compound & space group & case & method & computed E$_{g}$ [eV] & measured \\
\hline
orthorhombic I & - & - & GW (G₀W₀@HSE06) & 2.34 & band gap = 1.35 eV (electrical and photoconductivity measurements) \\
Y2S2Te & P-3m1 & - & r²SCAN & 1.93 & - \\
Sr2GeO4 & Ama2 & - & PBEsol & 3.21 & - \\
HfNbSeTe$_{3}$ & Pm & - & r2SCAN+SOC & 0.00 & - \\
CrCo$_{2}$Te$_{4}$ & C2/m & on the lattice of CrRh2Te4 & PBEsol+SOC & 0.00 & - \\
Na3Ba3As2Bi & P-62m & at 3 GPa & BEEF-vdW & 0.87 & - \\
LiTiCoSn & F-43m & - & HSE06 & 1.56 & - \\
MgZr$_{3}$Ir$_{2}$NiIn$_{2}$ & Amm2 & - & PBEsol & 0.00 & - \\
PbCa$_{3}$O$_{4}$ & Pm-3m & - & HSE06 & 1.58 & - \\
HfCuSiAs & P4/nmm & +0.75% shear strain between [001] and [100] & r²SCAN & 0.00 & - \\
Ca$_{2}$BiNbO$_{6}$ & C2/m & - & r2SCANh & 2.88 & - \\
Pb$_{2}$Mg$_{4}$SSe$_{5}$ & P3m1 & on the lattice of Pb2Cd4SSe5 & HSE06 & 1.66 & - \\
Ca$_{2}$TiBiSe$_{6}$ & R-3 & - & HSE06 & 0.00 & - \\
C$_{2}$Cl$_{4}$N$_{3}$P & Cmcm & - & GW (G₀W₀@HSE06) & 6.53 & - \\
Au$_{3}$Cu$_{4}$Si & P4/mmm & - & TM & 0.00 & - \\
TaNbCo$_{4}$ & P6$_{3}$mc & - & HSE12s & 0.00 & - \\
KTlPb$_{2}$Br$_{6}$ & R3 & - & sX-LDA & 2.88 & - \\
Y$_{4}$HfZr$_{3}$O$_{14}$ & R-3m & +3% biaxial strain in the (0001) plane, other dimensions held & r²SCAN & 3.61 & - \\
BaLi4Sb2 & R-3m & +2.25% shear strain between [0001] and [11-20] & HSE06 & 0.98 & - \\
Sn$_{5}$S$_{2}$Se$_{8}$ & C2/m & - & HSE06 & 1.39 & SnS0.4Se1.6 (alloy, P-3m1): optical gap = 1.41 eV (300 K, piezoreflectance) \\
CsHgN$_{3}$O$_{6}$ & R3 & -4.5% biaxial strain in the (0001) plane, other dimensions held & HSE06 & 2.96 & - \\
ZnSiCl6 & R-3 & on the lattice of CdSiCl6 & PBEsol & 2.08 & - \\
Zn$_{4}$O$_{3}$S & I-42m & - & HSE06 & 2.31 & - \\
Mn3Cu2IrSi6 & C2/m & - & PBEsol & 0.00 & - \\